Crystal & Symmetry & System & measured & Method & Remark & Result \\
\hline
orthorhombic CNb$_{2}$ & Pnma & Ta substitutional on Nb (site 2 of 2), 1/16 substitution & - & r2SCAN+SOC & doubtful: it includes the strain energy of another functional's geometry & substitution energy -0.1 eV \\
wolframite-type NbO$_{4}$Sc & - & Sn substitutional on Nb, 1/8 substitution & undoped NbO4Sc (monoclinic wolframite-type, P2/c): band gap 4.8 eV (powder, UV-vis diffuse reflectance) & DFT-HSE06 & - & calculated maximum gap around the Fermi energy 4.345 eV; calculated electronic gap between occupied and empty levels 0.253 eV; total spin moment m$_{s}$ of the cell 1 Bohr magnetons; maximum local spin moment 0.362 Bohr magnetons \\